DFT results

When ferroelectric LiNbO3 is calculated with r2SCAN+D3, the lattice parameter along the a axis is 5.111 Å and the lattice parameter c is 13.831 Å. When LiNbO3 (R3c) is measured, a = 5.153, c = 13.871 Å (rhombohedral ferroelectric, hexagonal setting, powder X-ray diffraction).

When Cs2HfF6 [P-3m1, No. 164] is calculated with RPBE, the average volume per atom is 23.8 A^3/atom. When it is measured, the volume is 19.65 Å³/atom (diffraction).